DFT results

At the PBEsol level, K$_{2}$ThCu$_{2}$S$_{4}$ (C2/m, monoclinic) shows a cell volume per atom of 22.3 Å^3/atom. Measurements on AuSn4 (Aea2) find a volume of 24.84 Å³/atom (diffraction). According to optB86b-vdW, eta-AuSn$_{4}$ (Ccce, orthorhombic) has a cell volume per atom of 25.6 Å^3/atom. Experimentally, InP (F-43m) has a volume of 25.41 Å³/atom (diffraction). According to Vashishta (force field), WZ indium phosphide has a cell volume per atom of 25.8 Å^3/atom. According to SevenNet-0 (machine-learned potential), Al$_{3}$GaS$_{4}$Se$_{2}$ (Cm, monoclinic) has a cell volume per atom of 25.8 Å^3/atom.